formula; space group; case; lab value; theory; remark; result
orthorhombic HfLaNO2; No. 24; neutral Hf vacancy, 30-atom host supercell; undoped HfLaNO2 (Pnma): band gap = 3.35 eV; HSE06; doubtful: the moment doesn't fit the electron count, so bands are partly filled on this k-mesh; "calculated widest gap in the density of states around EF 2.304 eV; calculated occupied-unoccupied gap 0.000 eV; net spin magnetic moment per cell 1 μB; largest single-site spin moment (m_max) 0.737 μB"
SnGe2Si2; Imm2; neutral Ge-on-Sn antisite (site 2 of 2), 30-atom cell; -; HSE06; -; "calculated widest gap in the density of states around EF 0.616 eV; calculated occupied-unoccupied gap 0.616 eV"
rock-salt MgSe; Fm-3m; Cl substituting for Se, 1 in 27; undoped MgSe (zincblende, F-43m): band gap = 4.0 eV; HSE06; -; "calculated widest gap in the density of states around EF 2.593 eV; calculated occupied-unoccupied gap 0.000 eV"
orthorhombic LaO3Y; No. 62; Ba-for-Y substitution, 1 of 8 replaced; -; DD-PBE0; -; "calculated widest gap in the density of states around EF 3.686 eV; calculated occupied-unoccupied gap 2.581 eV; net spin magnetic moment per cell 1 μB; largest single-site spin moment (m_max) 0.500 μB"
MnCO3; P2/c; -; MnCO3 (calcite, R-3c): ordered moment = 5 μB (for Mn); HSE06; not the ground state; "calculated widest gap in the density of states around EF 4.909 eV; calculated occupied-unoccupied gap 4.909 eV; largest single-site spin moment (m_max) 4.477 μB"
hexagonal O11SrTa4; No. 182; Fe-for-Ta substitution (site 2 of 2), 1 of 8 replaced; -; HSE06; -; "calculated widest gap in the density of states around EF 1.224 eV; calculated occupied-unoccupied gap 1.224 eV; net spin magnetic moment per cell 3 μB; largest single-site spin moment (m_max) 2.935 μB"
orthorhombic Ga5In3P2Sb6; No. 25; -; -; HSE12+SOC; -; "calculated widest gap in the density of states around EF 0.405 eV; calculated occupied-unoccupied gap 0.405 eV"
tetragonal BMg3N3; No. 123; Ag-for-Mg substitution (4-fold site), 1 of 24 replaced; -; HSE06; -; "calculated widest gap in the density of states around EF 0.537 eV; calculated occupied-unoccupied gap 0.420 eV; net spin magnetic moment per cell 1 μB; largest single-site spin moment (m_max) 0.275 μB"